Cs2LaYO4 in P2/m by r²SCAN → E_onset (α = 10 μm⁻¹) 5.120 eV, optical reflectance for 589 nm light 11.43 %, n(589 nm) 2.022, k at 589 nm 0.000, n(193 nm) 2.457, k at 193 nm 0.826
ZrPd8 in I4/mmm by EAM (force field) → mean atomic volume 15.7 Å3/atom
U3ReO12 in Im-3m, +1.5% biaxial strain in the (110) plane by GGA-PBEsol → calculated density 6.723 g/cm^3, mean NN distance 1.968 Å, smallest first-neighbour distance of rhenium 1.863 Å, maximum distance from Re to its first-shell neighbors 1.921 Å, out-of-plane strain normal to (110) -1.537 %
Pb2MgZnS4 in Pm by GGA-PBEsol (remark: without LO-TO splitting) → highest optical phonon frequency at Γ 362 cm^-1
cubic perovskite BTO, 8 GPa by GGA-PBEsol → mean atomic volume 12.1 Å3/atom; vs measured: BaTiO3 (Pm-3m) at ambient pressure: volume = 12.87 Å³/atom (diffraction)
Co5Si3 in Cmmm by SevenNet-l3i5 (machine-learned potential) → bulk modulus B_0 219 GPa
Lu6TeSSe in Cm by PET-OMat-S (machine-learned potential) → mean atomic volume 25.2 Å3/atom
MgHgSe2 in I-42d by LDA (remark: doubtful: it includes the strain energy of another functional's geometry) → heat of formation -0.71 eV atom⁻¹
ordered BiSe0.2S0.8 in Immm by GGA-PBEsol → softest optical mode frequency at q = 0 (negative if unstable) -150.7 cm^-1
CsMnOsO6 in P312 by MS-PBEl → maximum spin magnetic moment on a single atom 2.702 Bohr magnetons
ordered Sn0.4Ge0.6Se in R-3m by r²SCAN+rVV10 → heat of formation -0.26 eV atom⁻¹
Zn6NPBi2 in Fm-3m by vdW-DF2 → heat of formation 0.28 eV atom⁻¹